Computed values

| Compound | Space group | Method | Result | experiment |
|---|---|---|---|---|
| tetragonal CaHg2Ge2 | I4/mmm | r2SCAN meta-GGA | maximum phonon frequency ω_max at the Gamma point (no NAC) 254 cm-1; lowest optic-mode frequency ω_opt,min -25 cm-1 | - |
| beta-SrCN2 | - | r2SCAN meta-GGA | maximum phonon frequency ω_max at the Gamma point (no NAC) 2040 cm-1; position of the strongest infrared absorption line in the range 1800 to 2500 cm⁻¹ 2040 cm-1; intensity of the strongest IR band in the 1800–2500 cm⁻¹ region relative to the total IR intensity at all frequencies 81 %; band strength A of the most intense infrared absorption within 1800–2500 cm⁻¹ 3340 km/mol per formula unit; integrated infrared intensity per unit volume over the 1800–2500 cm⁻¹ region 48.56 km/mol per Å³ | - |
| Be2TiN2 | P-3m1 | r2SCAN meta-GGA | maximum phonon frequency ω_max at the Gamma point (no NAC) 777 cm-1; lowest optic-mode frequency ω_opt,min 341 cm-1; r.m.s. frequency √⟨ω²⟩ of the vibrational modes 540 cm-1 | - |
| rhombohedral CaZrO3 | R3c | r2SCAN meta-GGA | maximum phonon frequency ω_max at the Gamma point (no NAC) 769 cm-1; Raman shift of the strongest line from 120 to 400 cm⁻¹ 217 cm-1; differential Raman cross-section per unit volume of the most intense peak between 120 and 400 cm⁻¹ 68.6 10⁻⁹ per cm and steradian; total Raman scattering efficiency in the 120–400 cm⁻¹ range (excluding LO modes) 246.1 10⁻⁹ per cm and steradian; fraction of the full spectrum's integrated Raman intensity due to the strongest line from 120 to 400 cm⁻¹ 16 % | - |
| tetragonal Hg2Sn3F14 | I4/m | r2SCAN meta-GGA | maximum phonon frequency ω_max at the Gamma point (no NAC) 616 cm-1; Raman shift of the strongest line from 120 to 400 cm⁻¹ 188 cm-1; differential Raman cross-section per unit volume of the most intense peak between 120 and 400 cm⁻¹ 116.4 10⁻⁹ per cm and steradian; total Raman scattering efficiency in the 120–400 cm⁻¹ range (excluding LO modes) 263.9 10⁻⁹ per cm and steradian; fraction of the full spectrum's integrated Raman intensity due to the strongest line from 120 to 400 cm⁻¹ 13 % | - |
| tetragonal LaOI | P4/nmm | r2SCAN meta-GGA | maximum phonon frequency ω_max at the Gamma point (no NAC) 464 cm-1; Raman shift of the strongest line from 120 to 400 cm⁻¹ 305 cm-1; differential Raman cross-section per unit volume of the most intense peak between 120 and 400 cm⁻¹ 128.2 10⁻⁹ per cm and steradian; total Raman scattering efficiency in the 120–400 cm⁻¹ range (excluding LO modes) 138.8 10⁻⁹ per cm and steradian; fraction of the full spectrum's integrated Raman intensity due to the strongest line from 120 to 400 cm⁻¹ 18 % | - |
| LaPrC4 | P4/mmm | r2SCAN meta-GGA | maximum phonon frequency ω_max at the Gamma point (no NAC) 1680 cm-1; lowest optic-mode frequency ω_opt,min 88 cm-1; r.m.s. frequency √⟨ω²⟩ of the vibrational modes 599 cm-1 | - |
| rhombohedral Cs2Mg(CO3)2 | R-3m | r2SCAN meta-GGA | maximum phonon frequency ω_max at the Gamma point (no NAC) 1417 cm-1; Raman shift of the strongest line from 120 to 400 cm⁻¹ 139 cm-1; differential Raman cross-section per unit volume of the most intense peak between 120 and 400 cm⁻¹ 93.1 10⁻⁹ per cm and steradian; total Raman scattering efficiency in the 120–400 cm⁻¹ range (excluding LO modes) 99.0 10⁻⁹ per cm and steradian; fraction of the full spectrum's integrated Raman intensity due to the strongest line from 120 to 400 cm⁻¹ 37 % | - |
| monoclinic (NH4)3Ga2(PO4)3 | C2/c | r2SCAN meta-GGA | maximum phonon frequency ω_max at the Gamma point (no NAC) 3530 cm-1; Raman shift of the strongest line from 700 to 1400 cm⁻¹ 1013 cm-1; differential Raman cross-section per unit volume of the most intense peak between 700 and 1400 cm⁻¹ 13.2 10⁻⁹ per cm and steradian; total Raman scattering efficiency in the 700–1400 cm⁻¹ range (excluding LO modes) 37.7 10⁻⁹ per cm and steradian; fraction of the full spectrum's integrated Raman intensity due to the strongest line from 700 to 1400 cm⁻¹ 4 % | - |
| orthorhombic BaNi2P4 | - | r2SCAN meta-GGA | maximum phonon frequency ω_max at the Gamma point (no NAC) 459 cm-1; lowest optic-mode frequency ω_opt,min 85 cm-1; r.m.s. frequency √⟨ω²⟩ of the vibrational modes 265 cm-1 | - |
| orthorhombic RaBaNi2O6 | Pmmn | r2SCAN+U | maximum phonon frequency ω_max at the Gamma point (no NAC) 663 cm-1 | - |
| monoclinic KSnClF2 | P2_1/m | r2SCAN+rVV10 | maximum phonon frequency ω_max at the Gamma point (no NAC) 502 cm-1; Raman shift of the strongest line from 120 to 400 cm⁻¹ 150 cm-1; differential Raman cross-section per unit volume of the most intense peak between 120 and 400 cm⁻¹ 127.3 10⁻⁹ per cm and steradian; total Raman scattering efficiency in the 120–400 cm⁻¹ range (excluding LO modes) 192.0 10⁻⁹ per cm and steradian; fraction of the full spectrum's integrated Raman intensity due to the strongest line from 120 to 400 cm⁻¹ 5 % | - |
| hexagonal CaCu2Au3 | P6/mmm | r2SCAN meta-GGA | maximum phonon frequency ω_max at the Gamma point (no NAC) 235 cm-1; lowest optic-mode frequency ω_opt,min 38 cm-1; frequency of Ca vibrating in phase with its periodic images 102 cm-1 | - |
| orthorhombic KOCN | Ima2 | r2SCAN meta-GGA | maximum phonon frequency ω_max at the Gamma point (no NAC) 2212 cm-1; Raman shift of the strongest line from 120 to 400 cm⁻¹ 135 cm-1; differential Raman cross-section per unit volume of the most intense peak between 120 and 400 cm⁻¹ 51.6 10⁻⁹ per cm and steradian; total Raman scattering efficiency in the 120–400 cm⁻¹ range (excluding LO modes) 220.4 10⁻⁹ per cm and steradian; fraction of the full spectrum's integrated Raman intensity due to the strongest line from 120 to 400 cm⁻¹ 16 % | - |
| tetragonal LiAlH4 | I-4 | r2SCAN meta-GGA | maximum phonon frequency ω_max at the Gamma point (no NAC) 1897 cm-1; Raman shift of the strongest line from 120 to 400 cm⁻¹ 382 cm-1; differential Raman cross-section per unit volume of the most intense peak between 120 and 400 cm⁻¹ 22.3 10⁻⁹ per cm and steradian; total Raman scattering efficiency in the 120–400 cm⁻¹ range (excluding LO modes) 36.5 10⁻⁹ per cm and steradian; fraction of the full spectrum's integrated Raman intensity due to the strongest line from 120 to 400 cm⁻¹ 4 % | LiAlH4 (P21/c): highest zone-centre phonon = 1837 cm⁻¹ (Raman) |
| tetragonal CaNi2GeP | I4mm | r2SCAN meta-GGA | maximum phonon frequency ω_max at the Gamma point (no NAC) 326 cm-1; lowest optic-mode frequency ω_opt,min 106 cm-1; frequency of Ca vibrating in phase with its periodic images 187 cm-1 | - |